Computed values

formula & space group & case & theory & remark & result & observed \\
\hline
hexagonal YPt2Pb & P63/mmc & - & HSE06 & - & calculated band gap 0.00 eV & - \\
CoAg2PdIn2 & P3m1 & - & PET-OMat-S (machine-learned potential) & - & elastic constant C44 20.12 GPa; Poisson's ratio (Hill average) 0.405; longitudinal speed of sound in a polycrystal 3.562 km/s; transverse speed of sound in a polycrystal 1.427 km/s; elastic Debye temperature 185.8 K & - \\
Co2Al2Ge & P-3m1 & - & r²SCAN-L & - & density of states within about 0.2 eV of the Fermi level 0.638 states/eV per atom & - \\
monoclinic PtNb2Te6 & C2/m & - & r²SCAN+rVV10 & doubtful: the k-mesh, or the interpolation on it, may be too coarse & density of states within about 0.2 eV of the Fermi level 0.495 states/eV per atom & - \\
orthorhombic C4H12Si & Pnma & - & HSE06+D3 & - & calculated smallest direct gap 7.199 eV & - \\
L12 ScPd3 & - & - & HSE12s & - & density of states within about 0.4 eV of the Fermi level 0.358 states/eV per atom & - \\
monoclinic Mg4ZnSeTe4 & Cm & - & r2SCAN & - & shear modulus (Hill average) 15.96 GPa; Young's modulus (Hill average) 42.45 GPa; Poisson's ratio (Hill average) 0.330; longitudinal speed of sound in a polycrystal 3.959 km/s; transverse speed of sound in a polycrystal 1.995 km/s & - \\
tetragonal Mn5FeCo4 & P4/mmm & - & rev-vdW-DF2+SOC & - & density of states within about 0.2 eV of the Fermi level 0.949 states/eV per atom; largest spin moment on one atom 2.723 μB; largest orbital moment on one atom, in size 0.046 μB & - \\
rhombohedral InGa3Sb2As2 & R3m & external pressure of 8 GPa & optPBE-vdW & - & bulk modulus 82 GPa & - \\
Mg2ScVO6 & R3 & - & PBEsol & - & elastic constant C33 221.9 GPa; elastic constant C44 65.17 GPa; Poisson's ratio (Hill average) 0.285; longitudinal speed of sound in a polycrystal 8.017 km/s; transverse speed of sound in a polycrystal 4.398 km/s; elastic Debye temperature 669.9 K & - \\
Ni7Si & Fm-3m & - & WC & - & net moment 0.28 μB/atom & - \\
tetragonal Sr4In5La & P4/mmm & - & r2SCAN & - & density 5.369 g/cm³; mean distance to the nearest neighbour 3.480 Å; lattice constant a 4.051 Å; lattice constant c 20.05 Å; mean distance from the In site to its first shell of neighbours 3.617 Å & - \\
LuBiK2F8 & P4/mmm & - & r²SCANh & - & calculated smallest direct gap 6.741 eV & - \\
MoCo2Al3 & P4/mmm & - & r2SCAN & - & density 6.512 g/cm³; mean distance to the nearest neighbour 2.486 Å; lattice constant a 2.782 Å; lattice constant c 9.709 Å; mean distance from the Mo site to its 12 nearest neighbours 2.790 Å & - \\
LaYLiAl & P4mm & - & SCAN & - & density of states within about 0.2 eV of the Fermi level 0.605 states/eV per atom; mean Fermi velocity 2.786 10⁵ m/s & - \\
TmZnSn & P63/mmc & - & PBEsol & - & energy of formation -0.56 eV/atom & - \\
NaKMg2BiSb & Aem2 & - & optPBE-vdW & - & calculated band gap 0.59 eV & - \\
tetragonal ZrTiFe2Ir2Ga2 & P-4m2 & - & HSE06 & - & calculated smallest direct gap 1.322 eV & - \\
tetragonal AgZnAsO4 & I-4 & - & OFR2 & doubtful & hole mass (harmonic mean over directions) 2.084 m_e & - \\
Zr3Ru2Si4 & C2/m & - & PET-OMat-S (machine-learned potential) & - & bulk modulus 155 GPa & - \\
orthorhombic La2Al2Ge & Cmcm & - & BLYP & doubtful: it includes the strain energy of another functional's geometry & energy of formation -0.66 eV/atom & - \\
orthorhombic TaCoNiAl5 & Pmm2 & cell parameters taken from TaNbNiAl5 & LDA & - & density of states within about 0.2 eV of the Fermi level 0.509 states/eV per atom & - \\
DyCuOSe & P4/nmm & - & mBEEF & - & net moment 1.24 μB/atom & - \\
rock-salt scandium nitride & Fm-3m & (110) in-plane biaxial strain of -0.75% & r2SCAN & - & volume 11.2 Å³/atom & unstrained ScN (Fm-3m): volume 11.39 Å³/atom (diffraction) \\
trigonal ZrP2O6H2 & P-3m1 & (0001) in-plane biaxial strain of -1.6% & r²SCANh & - & calculated smallest direct gap 6.113 eV & - \\
trigonal In3Ag2Co2Sb3 & P3m1 & - & HSE12s & - & volume 21.4 Å³/atom & - \\
monoclinic NaP3O8 & C2/m & -3% [001] uniaxial strain, lateral dimensions fixed & QSGW & - & calculated smallest direct gap 9.778 eV & - \\
rhombohedral VSi3C4 & R3m & - & SevenNet-l3i5 (machine-learned potential) & - & shear modulus (Hill average) 77.15 GPa; Young's modulus (Hill average) 205.4 GPa; elastic constant C11 351.2 GPa; elastic constant C12 139.6 GPa; elastic constant C13 128.5 GPa; elastic constant C33 334.1 GPa & - \\
AsOF & Cc & at 8 GPa & rVV10 & - & volume 12.9 Å³/atom & - \\
rhombohedral AuInO2 & R-3m & cell parameters taken from AgInO2 & PBEsol & - & density of states within about 0.2 eV of the Fermi level 0.185 states/eV per atom; mean Fermi velocity 2.069 10⁵ m/s & - \\
VMo2PtTe8 & P2/m & - & optB88-vdW & - & density of states within about 0.4 eV of the Fermi level 0.727 states/eV per atom; spin polarisation near the Fermi level 19.74 %; largest spin moment on one atom 1.699 μB & - \\
YRu2NiGa4 & R-3m & on the lattice of YCo2NiGa4 & r2SCAN & - & bulk modulus 175 GPa & - \\